Calculated properties

hexagonal MnB$_2$ (space group P6/mmm, no. 191), +1.2% uniaxial deformation along [0001] by DFT-r2SCAN => mean atomic volume 8.0 Å^3/atom [expt.: unstrained MnB2 (P6/mmm): volume = 7.92 Å³/atom (diffraction)]
CuAu-ordered Ga$_2$PAs, (001) biaxial strain, ε = -2% by PET-OMat-S (machine-learned potential) => mean atomic volume 21.8 Å^3/atom
orthorhombic HfZr$_3$Ti$_4$Ge$_4$ (space group Amm2, no. 38), (010) in-plane biaxial strain of -3.6%, no out-of-plane cell relaxation by DFT-r2SCAN => average nearest-neighbor distance 2.641 angstrom, shortest Hf nearest-neighbour distance 2.678 angstrom, d$_{max}$ from Hf to its first coordination shell 2.772 angstrom
CoNiAl2 (space group I4/mmm) by revTPSS => formation enthalpy -0.60 eV per atom
Kr (space group Fm-3m), at 2 GPa by PET-OMat-S+D3(BJ) (machine-learned potential) => mean atomic volume 39.0 Å^3/atom
monoclinic Zr$_4$CoPdP$_2$ (space group Pm, no. 6) by PET-OMat-S (machine-learned potential) => isotropic shear modulus μ (Hill approximation) 61.53 GPa, Hill-averaged Young's modulus 161.2 GPa, VRH Poisson's ratio 0.310, polycrystalline longitudinal sound velocity 5.640 km/s, v$_t$ (polycrystal) 2.959 km/s, elastic Debye temperature θ$_D$ 379.6 K
monoclinic Au$_2$InSeS$_2$ (space group Cc, no. 9) by PET-OMAD-S (machine-learned potential) => mean atomic volume 22.4 Å^3/atom
C4H20Cl6Ir2O6 (space group P-1) by r2SCAN+D3(BJ) => unit cell dimension a 7.100 angstrom, b 7.384 angstrom, lattice parameter c 8.550 angstrom, density ρ 3.037 g/cm3, average nearest-neighbor distance 1.288 angstrom, shortest H nearest-neighbour distance 0.979 angstrom [expt.: a = 7.144, b = 7.488, c = 8.636 Å (single crystal, 100 K, single-crystal X-ray diffraction, on the paper's own axes)]
monoclinic Hf$_2$Se$_3$ (space group C2/m, no. 12) by DFT (LDA) => near-Fermi-level density of states (DOS, window half-width ≈ 0.2 eV) 0.409 states/eV per atom
CuZnAs (space group P63mc), -1.5% biaxial strain in the (11-20) plane by SevenNet-0 (machine-learned potential) => strain energy 2.416 meV atom⁻¹, average of the two in-plane principal stresses (tension taken as positive) -1.478 GPa
BaSrTl2I6 (space group R3) by PET-MAD-S 1.6+D3(BJ) (machine-learned potential) => lowest zone-centre optic mode frequency (negative when imaginary) 18.28 cm⁻¹
orthorhombic Cs$_2$AuP (space group Cmcm, no. 63) by SevenNet-0 (machine-learned potential) (remark: doubtful: it relaxed to a cell whose proportions differ from the given one's by over 8%) => compression modulus 14 GPa
ThZrTiO6 (space group Cm), -0.8% uniaxial strain along [100] by DFT-HSE06 => computed direct band gap 5.117 eV, hole effective mass (harmonic mean over directions) 1.492 m0, strain energy 0.434 meV atom⁻¹, axial stress under uniaxial loading (tensile positive) -1.288 GPa
HfTa3Si2Ge2 (space group Pm) by DFT-r2SCAN => near-Fermi-level density of states (DOS, window half-width ≈ 0.2 eV) 0.503 states/eV per atom
AuAgSi4P4 (space group P2/c) by PET-OMat-S (machine-learned potential) => lowest zone-centre optic mode frequency (negative when imaginary) 22.00 cm⁻¹
CrIr4 (space group I4/m) by WC => computed energy gap 0.00 eV